First-principles data

K$_2$Sr$_8$Si$_3$S$_5$ (space group Fmm2, no. 42), at 1 GPa by r2SCAN meta-GGA -> lattice constant a 12.10 Å, lattice constant b 15.76 Å, lattice constant c 10.96 Å, density 3.256 g/cm³, mean distance to the nearest neighbour 2.841 Å, shortest distance from Sr to its first shell of neighbours 2.741 Å
Cs$_2$PbGeI$_6$ (space group P4/mmm, no. 123), at 3 GPa by DFT (PBE) -> lattice constant a 5.963 Å, lattice constant c 11.85 Å, density 5.150 g/cm³, mean distance to the nearest neighbour 3.174 Å, shortest distance from Ge to its first shell of neighbours 2.849 Å, longest distance from Ge to its first shell of neighbours 2.982 Å
Co$_2$PdPtCu$_4$ (space group P4mm, no. 99), -0.75% biaxial strain in the (001) plane by DFT (PBE) -> lattice constant a 2.663 Å, lattice constant c 14.29 Å, density 11.04 g/cm³, mean distance to the nearest neighbour 2.559 Å, shortest distance from Pt to its first shell of neighbours 2.605 Å, longest distance from Pt to its first shell of neighbours 2.695 Å
hcp Mg, -2.4% biaxial strain in the (11-20) plane by DFT (PBEsol) -> lattice constant a 3.130 Å, lattice constant c 5.047 Å, density 1.843 g/cm³, mean distance to the nearest neighbour 3.111 Å, shortest distance from Mg to its first shell of neighbours 3.111 Å, longest distance from Mg to its first shell of neighbours 3.240 Å [experiment: unstrained Mg (hcp, P63/mmc): a = 3.209, c = 5.21 Å (298 K); unstrained Mg (hex, P63/mmc): density 1.74 g/cm³]
sillimanite (Al$_2$SiO$_5$), -1% uniaxial strain along [001] by DFT (PBEsol) -> lattice constant a 7.724 Å, lattice constant b 5.797 Å, lattice constant c 7.443 Å, density 3.230 g/cm³, mean distance to the nearest neighbour 1.683 Å, shortest distance from Si to its first shell of neighbours 1.587 Å [experiment: Al2SiO5 (Pnma): a = 7.681, b = 5.777, c = 7.488 Å (298 K, diffraction, on the paper's own axes); unstrained Al2SiO5 (sillimanite, Pnma): density 3.24 g/cm³ (calculated from unit cell)]
Mo$_2$Co (space group Fm-3m, no. 225) by DFT (PBEsol) -> lattice constant a 5.668 Å, density 9.151 g/cm³, mean distance to the nearest neighbour 2.454 Å
Mn$_4$Fe$_4$CO (space group Pmmm, no. 47) by DFT (PBEsol) -> lattice constant a 3.756 Å, lattice constant b 3.798 Å, lattice constant c 7.539 Å, density 7.275 g/cm³, mean distance to the nearest neighbour 2.031 Å
CrMo$_3$O$_{12}$ (space group Pm, no. 6) by rVV10 -> lattice constant a 3.991 Å, lattice constant b 3.649 Å, lattice constant c 13.92 Å, density 4.357 g/cm³, mean distance to the nearest neighbour 1.747 Å, β of the conventional cell 90.02 °